{"compound": "BaPdBi2", "space_group": "Cmcm", "method": "r2SCAN+rVV10", "atomic volume [Å³/atom]": 30.5}
{"compound": "Ba2TiNbS6", "space_group": "P-3m1", "method": "r2SCAN+rVV10", "atomic volume [Å³/atom]": 23.0}
{"compound": "tetragonal LiMnSe2", "space_group": "I4_1/amd, tetragonal", "method": "DFT (r2SCAN)", "atomic volume [Å³/atom]": 19.0}
{"compound": "Dion–Jacobson layered perovskite Ba2CsO10Ta3", "method": "DFT (r2SCAN)", "atomic volume [Å³/atom]": 15.6}
{"compound": "BeCN2", "space_group": "Cc", "method": "r2SCAN+rVV10", "atomic volume [Å³/atom]": 8.9}
{"compound": "rhombohedral Na5O12P3Si", "space_group": "R-3, rhombohedral", "method": "DFT (PBEsol)", "atomic volume [Å³/atom]": 11.6}
{"compound": "orthorhombic KCl3 (potassium trichloride)", "space_group": "Pnma, orthorhombic", "method": "hybrid DFT (HSE06)", "atomic volume [Å³/atom]": 29.4}
{"compound": "α-magnesium chloride", "space_group": "R-3m, rhombohedral", "method": "r2SCAN+rVV10", "atomic volume [Å³/atom]": 22.1, "experiment": "volume 21.88 Å³/atom (diffraction)"}
{"compound": "triclinic Li2MoN4Sr2", "space_group": "P-1, triclinic", "method": "DFT (PBEsol)", "atomic volume [Å³/atom]": 17.6}
{"compound": "TlSnF3", "space_group": "R3m", "method": "DFT (r2SCAN)", "atomic volume [Å³/atom]": 20.8}
{"compound": "TlInSnTe4", "space_group": "I222", "method": "r2SCAN+rVV10", "atomic volume [Å³/atom]": 36.8}
{"compound": "monoclinic Ge2Sb2Te5 (GST)", "space_group": "Cm, monoclinic", "method": "r2SCAN+D4", "atomic volume [Å³/atom]": 30.8}
{"compound": "orthorhombic AlBa4Si3", "space_group": "Amm2, orthorhombic", "method": "DFT (r2SCAN)", "atomic volume [Å³/atom]": 33.3}
{"compound": "tetragonal Hg2Mg3", "space_group": "P4/mbm, tetragonal", "method": "DFT (r2SCAN)", "atomic volume [Å³/atom]": 21.6}
{"compound": "trigonal HMgSbSr", "space_group": "P3m1, trigonal", "method": "hybrid DFT (HSE06)", "atomic volume [Å³/atom]": 23.4}
{"compound": "monoclinic LaSe2 (lanthanum diselenide)", "space_group": "P2_1/c, monoclinic", "method": "DFT (r2SCAN)", "atomic volume [Å³/atom]": 26.4}
{"compound": "Cs2NbSCl5", "space_group": "I4mm", "method": "r2SCAN+rVV10", "atomic volume [Å³/atom]": 29.7}
{"compound": "fluorite-type ScH2", "space_group": "Fm-3m", "method": "DFT (r2SCAN)", "atomic volume [Å³/atom]": 9.0, "experiment": "volume 9.12 Å³/atom (diffraction)"}
{"compound": "Sm2Bi2Si3O12", "space_group": "I213", "method": "DFT (r2SCAN)", "atomic volume [Å³/atom]": 14.0}
{"compound": "A15 SnTa3", "method": "DFT (r2SCAN)", "atomic volume [Å³/atom]": 18.5, "experiment": "volume 18.36 Å³/atom (diffraction)"}
{"compound": "tetragonal CuLiSe", "space_group": "P4/nmm, tetragonal", "method": "DFT (r2SCAN)", "atomic volume [Å³/atom]": 16.6}
{"compound": "trigonal Ba2Br3CdI3", "space_group": "P31m, trigonal", "method": "r2SCAN+rVV10", "atomic volume [Å³/atom]": 35.5}
{"compound": "tetragonal HfNb2Te2", "space_group": "P4/mmm, tetragonal", "method": "r2SCAN+rVV10", "atomic volume [Å³/atom]": 23.2}
{"compound": "Sr3Ca3C6S2", "space_group": "P21", "method": "BEEF-vdW", "atomic volume [Å³/atom]": 19.8}
{"compound": "LaAsS", "space_group": "Pnma", "method": "r2SCAN+D4", "atomic volume [Å³/atom]": 23.8}
{"compound": "trigonal Pb4Se2Ta", "space_group": "P-3m1, trigonal", "method": "r2SCAN+rVV10", "atomic volume [Å³/atom]": 26.7}
{"compound": "double perovskite CdO6Sr2W", "space_group": "P2_1/c, monoclinic", "method": "r2SCAN+rVV10", "atomic volume [Å³/atom]": 13.5}
{"compound": "hexagonal H2Li3", "space_group": "P6_3/mmc, hexagonal", "method": "rev-vdW-DF2", "atomic volume [Å³/atom]": 10.2}
{"compound": "hexagonal GaThZn", "space_group": "P-6m2, hexagonal", "method": "DFT (r2SCAN)", "atomic volume [Å³/atom]": 22.2}
{"compound": "tetragonal Ga2Zr3", "space_group": "P4/mbm, tetragonal", "method": "DFT (r2SCAN)", "atomic volume [Å³/atom]": 20.0, "experiment": "volume 19.94 Å³/atom (diffraction)"}
{"compound": "rhombohedral AgB2O6Ta", "space_group": "R-3, rhombohedral", "method": "DFT (r2SCAN)", "atomic volume [Å³/atom]": 11.2}
{"compound": "ScIr2In", "space_group": "Fm-3m", "method": "DFT (PBEsol)", "atomic volume [Å³/atom]": 16.2}